First-principles data

PBEsol gives SrCa2F6 [I4/mmm] (+3% [100] uniaxial strain) a theoretical Eg^dir of 7.063 eV. HSE06@PBE predicts that HfSiC2 [P63mc] (+1.5% [11-20] uniaxial strain) has a theoretical Eg^dir of 1.985 eV. rSCAN predicts that CsKPtF6 [F-43m] (+2% uniaxial strain along [111]) has a theoretical Eg^dir of 3.226 eV. revPBE predicts that FeSi-type ruthenium monosilicide [P213] has a theoretical Eg^dir of 0.315 eV. Measurements on RuSi (P213) find a band gap of 0.26 eV (electrical transport). TASK gives GaAl2Sb3 [I-4m2] a theoretical Eg^dir of 1.570 eV. SCAN predicts that B2AsSb [P-4m2] has a theoretical Eg^dir of 1.103 eV. PBE0@PBE predicts that CdZnSn2O6 [R3] (-1.5% (10-10) biaxial strain) has a theoretical Eg^dir of 3.934 eV. r2SCANh gives GaS [R-3m] (-1.2% biaxial strain in the (0001) plane) a theoretical Eg^dir of 2.757 eV. When GaS (3-layer polytype, R-3m) is measured, the band gap is 2.55 eV (film, room-temperature photoluminescence). PBE0@PBE gives GaN (gallium nitride) [R-3m] a theoretical Eg^dir of 2.456 eV. In the lab, GaN (2H, P63mc) shows a band gap of 3.4 eV. MS2 predicts that a two-dimensional (2D) nanosheet of TiSSe (fixed SnSSe cell) has a theoretical Eg^dir of 0.686 eV. PBE gives TaNbO5 [Pm] a theoretical Eg^dir of 2.402 eV. PBE gives cubic perovskite cadmium titanate [Pm-3m] (remark: doubtful: the gap is so narrow that the bands may be crossed or inverted) a theoretical Eg^dir of 0.698 eV. Experiment gives CdTiO3 (Pnma) a band gap of 2.8 eV (powder, diffuse reflectance). LDA gives Mg3CdO4 [Pm-3m] (+2% (001) biaxial strain) a theoretical Eg^dir of 2.816 eV. HSE06@PBE predicts that InGa5N6 [P3m1] has a theoretical Eg^dir of 1.931 eV. r2SCAN+rVV10 predicts that Sc2GaAlO6 [Cm] (on the lattice of In2GaAlO6) has a theoretical Eg^dir of 3.703 eV. PBE0@PBE predicts that a two-dimensional (2D) nanosheet of CaBr2 (calcium bromide) (fixed PbBr2 cell) has a theoretical Eg^dir of 7.022 eV.